{"formula": "manganese diselenide", "sg": "Pnnm, orthorhombic", "xc": "hybrid DFT (HSE06)", "calculated least direct gap [eV]": 0.66}
{"formula": "ScMoSbO6", "sg": "P21212", "xc": "r²SCAN+rVV10", "calculated least direct gap [eV]": 2.92}
{"formula": "Cu2GeSb2S6", "sg": "Cm, monoclinic", "xc": "hybrid DFT (HSE06)", "calculated least direct gap [eV]": 1.88, "calculated band gap with spin-orbit coupling [eV]": 1.71}
{"formula": "zinc orthosilicate", "sg": "Imma, orthorhombic", "xc": "hybrid DFT (HSE06)", "calculated least direct gap [eV]": 4.63, "measured": "Zn2SiO4 (willemite, R-3): band gap = 5.4 eV"}
{"formula": "MnGeO4", "sg": "Pmma", "xc": "hybrid DFT (HSE06)", "calculated least direct gap [eV]": 1.93}
{"formula": "RbK3(SeS)(CO3)", "sg": "P3m1, trigonal", "xc": "hybrid DFT (HSE06)", "calculated least direct gap [eV]": 3.02, "calculated band gap with spin-orbit coupling [eV]": 2.94}
{"formula": "GeMoSe5", "sg": "P-1, triclinic", "xc": "r²SCAN+rVV10", "calculated least direct gap [eV]": 0.95}
{"formula": "boron subphosphide", "sg": "Cmce, orthorhombic", "xc": "hybrid DFT (HSE06)", "calculated least direct gap [eV]": 3.65}
{"formula": "Na2TeI6", "sg": "P-31m, trigonal", "xc": "hybrid DFT (HSE06)", "calculated least direct gap [eV]": 2.39, "calculated band gap with spin-orbit coupling [eV]": 1.66}
{"formula": "spinel Ti2SiN4", "xc": "hybrid DFT (HSE06)", "calculated least direct gap [eV]": 0.22}
{"formula": "KIrO4", "sg": "I41/amd", "xc": "hybrid DFT (HSE06)", "calculated least direct gap [eV]": 2.12, "density [g/cm³]": 4.25, "energy above competing phases [meV/atom]": 167}
{"formula": "TaWS5", "sg": "Pc, monoclinic", "case": "spin-paired calculation", "xc": "r²SCAN+rVV10", "calculated least direct gap [eV]": 0.81}
{"formula": "CaOs2O6", "sg": "Pnma, orthorhombic", "xc": "r²SCANh", "calculated least direct gap [eV]": 1.43, "density [g/cm³]": 8.11, "energy above competing phases [meV/atom]": -43}
{"formula": "MgBe8C3N2", "sg": "P-3m1, trigonal", "xc": "hybrid DFT (HSE06)", "calculated least direct gap [eV]": 4.68}
{"formula": "ScSnSbS5", "sg": "P2_1/m, monoclinic", "xc": "HSE06+D3", "calculated least direct gap [eV]": 1.38, "density [g/cm³]": 4.13}
{"formula": "Mg7Mn5V4O16", "sg": "R3m, rhombohedral", "xc": "r²SCAN+U", "calculated least direct gap [eV]": 1.65}
{"formula": "Zn3As2", "sg": "P42/nmc", "xc": "r²SCAN+rVV10", "calculated least direct gap [eV]": 0.49, "measured": "Zn3As2 (I41/acd): band gap = 1.0 eV"}
{"formula": "CrSeI", "sg": "I4_1md, tetragonal", "xc": "hybrid DFT (HSE06)", "calculated least direct gap [eV]": 1.60}
{"formula": "NaCaCoF6", "sg": "P-31c", "xc": "r²SCAN+U", "calculated least direct gap [eV]": 2.50}
{"formula": "Ga3Te4I", "sg": "C2, monoclinic", "xc": "hybrid DFT (HSE06)", "calculated least direct gap [eV]": 1.98}
{"formula": "K5Ti3F14", "sg": "P4/mnc, tetragonal", "xc": "r²SCAN+U", "calculated least direct gap [eV]": 1.87}
{"formula": "FeVO3", "sg": "P2_1/c, monoclinic", "xc": "r²SCAN+U", "calculated least direct gap [eV]": 0.65}
{"formula": "B2CO", "sg": "Pmn2_1, orthorhombic", "xc": "hybrid DFT (HSE06)", "calculated least direct gap [eV]": 3.08}
{"formula": "Cs2KAs", "sg": "F-43m, cubic", "xc": "hybrid DFT (HSE06)", "calculated least direct gap [eV]": 1.61}
{"formula": "ZnBeWMoN4", "sg": "P3m1, trigonal", "xc": "hybrid DFT (HSE06)", "calculated least direct gap [eV]": 1.32}
{"formula": "NiGeWO6", "sg": "P2_1/c, monoclinic", "xc": "r²SCAN+U", "calculated least direct gap [eV]": 2.47}
{"formula": "Bi2NiSiS6", "sg": "P-1, triclinic", "xc": "r²SCAN+rVV10", "calculated least direct gap [eV]": 0.98}
{"formula": "CsNiO2", "sg": "I-42d, tetragonal", "xc": "r²SCAN+U", "calculated least direct gap [eV]": 1.80, "calculated band gap with spin-orbit coupling [eV]": 1.71}
{"formula": "Li5BeMn2N3S", "sg": "Pc, monoclinic", "xc": "hybrid DFT (HSE06)", "calculated least direct gap [eV]": 2.13}
{"formula": "K14LaTcSi4O20", "sg": "I-4, tetragonal", "xc": "hybrid DFT (HSE06)", "calculated least direct gap [eV]": 1.03, "calculated band gap with spin-orbit coupling [eV]": 1.03}
{"formula": "In2Sn2S5", "sg": "Pmc2_1, orthorhombic", "xc": "r²SCAN+rVV10", "calculated least direct gap [eV]": 0.57}
{"formula": "calcium nitride fluoride", "sg": "R-3m, rhombohedral", "xc": "hybrid DFT (HSE06)", "calculated least direct gap [eV]": 3.10}